With vdW-DF2, we obtain for zinc-blende NbN (F-43m) (at 1.5 GPa) an electronic density of states near the Fermi level (within about 0.2 eV) of 0.784 states/eV per atom, an average Fermi velocity of 3.452 10⁵ m/s and an enthalpy relative to the P63/mmc phase of 118.6 meV/atom.
With DFT-LDA, we obtain for SnZn3 (Pm-3m) a bulk modulus of 77 GPa.
Calculations on Al13C2 (R-3m) with HSE06 hybrid DFT yield an elastic stiffness c33 of 136.0 GPa, an elastic stiffness c44 of 24.19 GPa, a Poisson's ratio (Voigt–Reuss–Hill average) of 0.350, a speed of sound (longitudinal, polycrystalline) of 7.186 km s⁻¹, an aggregate shear-wave velocity VS of 3.453 km s⁻¹ and a Debye characteristic temperature from elastic data of 421.4 K.
Calculations on Zr2OsCo (R-3m) (-1.5% biaxial strain in the (110) plane) with r2SCAN meta-GGA (remark: not the ground state) yield a volume per atom of 16.9 Å^3/atom.
Calculations on PdPtGe2S6 (Cm) with rev-vdW-DF2 yield an effective mass of electrons of 0.49 m_e.
Calculations on Cu4AgAl5 (P4/mmm) (+2.4% uniaxial strain along [110]) with HSE06 hybrid DFT (remark: doubtful) yield an E(ε) − E(0) of 3.674 meV/atom.
With HSE06 hybrid DFT, we obtain for Sn3P4 (P-43m) (-0.8% biaxial strain in the (111) plane) a calculated energy band gap of 1.46 eV.
With r2SCAN meta-GGA, we obtain for Ge4SeSTe2 (I-4) a volumetric mass density of 5.109 g/cm3, an average nearest-neighbor distance of 2.652 Å, a lattice constant a of 7.189 Å, a c-axis lattice parameter of 8.260 Å and a mean Ge-site bond distance (CN = 4) of 2.749 Å.
Calculations on demicheleite-(Br) (BiSBr) (Pnma) with DFT-LDA yield a volume per atom of 25.5 Å^3/atom. Measurements on it find a volume of 26.00 Å³/atom (diffraction).
With r2SCAN meta-GGA, we obtain for BaMgAg5P2 (P4/mmm) (remark: doubtful: it includes the strain energy of another functional's geometry) an E_f of -0.32 eV per atom.
Calculations on PtNi6AgAl8 (Cmmm) with WC yield an electronic density of states near the Fermi level (within about 0.4 eV) of 0.379 states/eV per atom.
Calculations on Zr4N3 (Cmmm) with r2SCAN meta-GGA yield a volume per atom of 13.8 Å^3/atom.
Calculations on PdCo3Ni4Ge4 (P3m1) with MACE-MPA-0 (machine-learned potential) yield a polycrystalline shear modulus in the Voigt-Reuss-Hill approximation of 26.53 GPa, a Young's modulus (Voigt–Reuss–Hill average) of 73.92 GPa, an elastic stiffness c11 of 250.3 GPa, an elastic stiffness c12 of 201.6 GPa, an elastic stiffness c13 of 107.6 GPa and an elastic stiffness c33 of 81.24 GPa.
Calculations on Ti6PdPt (Pm-3) with OFR2 yield an E_f of -0.50 eV per atom.
Calculations on Ti5NbC2 (Pm) with GGA-PBEsol yield a lattice constant a of 3.058 Å, a unit-cell parameter b of 4.192 Å, a c-axis lattice parameter of 8.960 Å, a volumetric mass density of 5.166 g/cm3, an average nearest-neighbor distance of 2.079 Å and a lattice angle β of the conventional cell of 94.45 deg.
With TASK, we obtain for Cu2STe (I-42d) an electronic density of states near the Fermi level (within about 0.2 eV) of 0.657 states/eV per atom.
Calculations on Rb2SiAsP (Ima2) with GGA-PBEsol yield a calculated minimum direct band gap of 1.571 eV.
Calculations on NaMoF6 (Fm-3m) with DFT-LDA (remark: doubtful: the average over energy may be far from the value at the Fermi level itself, and can even change the other way) yield an electronic density of states near the Fermi level (within about 0.2 eV) of 0.962 states/eV per atom.
Calculations on RhBiSe (P2_13) with GGA-PBEsol (remark: doubtful: the gap is so narrow that the bands may be inverted) yield an effective mass of electrons of 0.34 m_e.
Calculations on InBi (P4/mmm) with r2SCAN meta-GGA yield a volume per atom of 29.9 Å^3/atom. As measured, InBi (P4/nmm) has a volume of 29.88 Å³/atom (diffraction).
Calculations on Sc2CuAgO4 (C2/m) (at 4.5 GPa) with WC yield an effective mass of electrons of 0.64 m_e.
With HSE06 hybrid DFT, we obtain for MoSn3S5Se3 (Cm) a calculated energy band gap of 0.00 eV.
With PET-OMat-S (machine-learned potential), we obtain for Ir7Pd2 (P-62m) (remark: without LO-TO splitting) a highest optical phonon frequency at Γ of 213 cm^-1.
With HSE06 hybrid DFT, we obtain for Sn2Ge3Se2Te3 (Imm2) (+1.5% uniaxial strain along [001]) a calculated energy band gap of 0.17 eV.
With r2SCAN meta-GGA, we obtain for FeAu (P4/mmm) a volume per atom of 15.0 Å^3/atom.
With PBEsol+DMFT, we obtain for Hf6VSb2 (P-62m) a calculated energy band gap of 0.00 eV.
With optPBE-vdW, we obtain for C10H2CuF12O4 (P-1) (at 4 GPa) a lowest zone-center optical phonon frequency (negative if imaginary) of 48.81 cm^-1.
With LAK, we obtain for TiWN2 (P3m1) (+1.6% uniaxial strain along [1-100]) a calculated energy band gap of 0.00 eV.
Calculations on C3H6N6O5 (P2_1/c) (at 6 GPa) with rVV10 (remark: doubtful) yield an effective mass of electrons of 4.32 m_e.
Calculations on PdPtSi2 (P4mm) with r2SCAN meta-GGA yield a volume per atom of 14.4 Å^3/atom.
Calculations on minrecordite (CaZnC2O6) with GGA-PBEsol yield a mh* (harmonic average over directions) of 2.219 m_e.
With HSE06 hybrid DFT, we obtain for Rb4AgH5 (R-3m) (on the lattice of Rb4KH5) an average nearest-neighbor distance of 2.942 Å and a mean Ag-site bond distance (CN = 6) of 2.642 Å.